DFT results

With PBE+U, we obtain for Dy2Mn3Sb3O14 in C2/m, monoclinic a volume per atom of 12.5 Å^3/atom.
With r²SCAN+D3(BJ), we obtain for BiTeCl (bismuth tellurochloride) in P6_3mc, hexagonal a volume per atom of 33.1 Å^3/atom.
Calculations on AgBr (silver bromide) in F-43m, cubic with RPBE+D3 yield a volume per atom of 31.8 Å^3/atom. Measurements on AgBr (Fm-3m) find a volume of 24.07 Å³/atom (diffraction).
With PBEsol, we obtain for PbHfS3 in Pnma, orthorhombic a volume per atom of 22.7 Å^3/atom. Measurements on it find a volume of 23.40 Å³/atom (diffraction).